CO2-III (Cmce) by HSE06+D3 -> mass density 1.606 g cm⁻³, average nearest-neighbor distance 1.162 angstrom, unit-cell parameter a 5.583 angstrom, lattice parameter b 4.968 angstrom, lattice parameter c 6.561 angstrom, first-shell ⟨d⟩ at the O site 1.162 angstrom [measured: CO2 (solid, Pa-3): density = 1.56 g/cm³ (solid)]
cubic titanium trialuminide (#225) by DFT (r2SCAN) -> mass density 3.357 g cm⁻³, average nearest-neighbor distance 2.745 angstrom, unit-cell parameter a 6.340 angstrom, average nearest-neighbor distance at the 8-coordinate Al site 2.745 angstrom [measured: TiAl3 (I4/mmm): density = 3.4 g/cm³]
Ni5CuIn9 (P31m) by DFT (r2SCAN) -> mass density 8.654 g cm⁻³, average nearest-neighbor distance 2.635 angstrom, unit-cell parameter a 7.610 angstrom, lattice parameter c 5.319 angstrom, average nearest-neighbor distance at the 11-coordinate Cu site 2.778 angstrom
tetragonal ThPb (#141) by DFT (r2SCAN) -> mass density 11.85 g cm⁻³, average nearest-neighbor distance 3.311 angstrom, unit-cell parameter a 4.683 angstrom, lattice parameter c 11.23 angstrom, shortest interatomic distance involving Pb 3.311 angstrom [measured: density = 12.51 g/cm³ (tetragonal, related to α-ThSi2, X-ray density, X-ray powder diffraction), a = 4.545, c = 11.288 Å (diffraction)]
tetragonal Cs2ReF2I4 (#139) by DFT (r2SCAN) -> mass density 4.596 g cm⁻³, average nearest-neighbor distance 2.756 angstrom
monoclinic TaIr6Ni2 (#12) by DFT (r2SCAN) -> mass density 19.30 g cm⁻³, average nearest-neighbor distance 2.653 angstrom, unit-cell parameter a 8.484 angstrom, lattice parameter b 3.810 angstrom, lattice parameter c 8.091 angstrom, conventional unit-cell parameter β 107.2 deg
rhombohedral In4AlSb2As3 (#160) by DFT (r2SCAN) -> mass density 5.281 g cm⁻³, average nearest-neighbor distance 2.655 angstrom, unit-cell parameter a 4.395 angstrom, lattice parameter c 53.81 angstrom, average nearest-neighbor distance at the 4-coordinate Sb site 2.731 angstrom
orthorhombic Co2S (#63) by rev-vdW-DF2 -> mass density 6.035 g cm⁻³, average nearest-neighbor distance 2.167 angstrom, unit-cell parameter a 3.386 angstrom, lattice parameter b 13.79 angstrom, lattice parameter c 3.534 angstrom, average nearest-neighbor distance at the 4-coordinate S site 2.171 angstrom
cubic ScZrP2 (#227) by DFT (r2SCAN) -> mass density 4.419 g cm⁻³, average nearest-neighbor distance 2.649 angstrom, unit-cell parameter a 10.60 angstrom
CaPb2Te3 (P-3m1) by hybrid DFT (HSE06) -> mass density 6.806 g cm⁻³, average nearest-neighbor distance 3.229 angstrom, unit-cell parameter a 4.584 angstrom, lattice parameter c 11.23 angstrom, average nearest-neighbor distance at the 6-coordinate Ca site 3.208 angstrom
tetragonal ordered GaAs0.75Sb0.25 (#115) by DFT (r2SCAN) -> mass density 5.362 g cm⁻³, average nearest-neighbor distance 2.491 angstrom, unit-cell parameter a 4.097 angstrom, lattice parameter c 11.54 angstrom, average nearest-neighbor distance at the 4-coordinate Ga site 2.506 angstrom
orthorhombic Y4NiGa3 (#44) by DFT (r2SCAN) -> mass density 5.622 g cm⁻³, average nearest-neighbor distance 2.786 angstrom, unit-cell parameter a 3.973 angstrom, lattice parameter b 4.308 angstrom, lattice parameter c 21.52 angstrom, average nearest-neighbor distance at the 9-coordinate Ni site 2.909 angstrom
tetragonal GdCo2Ge2 (#139) by DFT-PBEsol (remark: not the ground state) -> mass density 9.053 g cm⁻³, average nearest-neighbor distance 2.458 angstrom, unit-cell parameter a 3.917 angstrom, lattice parameter c 10.05 angstrom, average nearest-neighbor distance at the 16-coordinate Gd site 3.121 angstrom [measured: a = 3.99, c = 10.1 Å (ThCr2Si2-type tetragonal, 300 K, powder x-ray diffraction)]
tetragonal ZrHfCu (#129) by DFT (r2SCAN) -> mass density 9.777 g cm⁻³, average nearest-neighbor distance 2.826 angstrom, unit-cell parameter a 3.181 angstrom, lattice parameter c 11.19 angstrom, average nearest-neighbor distance at the 8-coordinate Hf site 2.927 angstrom
monoclinic CdSnSi2O7 (#5) by DFT (r2SCAN) -> mass density 5.032 g cm⁻³, average nearest-neighbor distance 1.716 angstrom, unit-cell parameter a 6.790 angstrom, lattice parameter b 8.519 angstrom, lattice parameter c 4.663 angstrom, conventional unit-cell parameter β 102.3 deg
half-Heusler VCoGe by DFT-PBEsol -> mass density 7.507 g cm⁻³, average nearest-neighbor distance 2.358 angstrom, unit-cell parameter a 5.445 angstrom, shortest interatomic distance involving Co 2.358 angstrom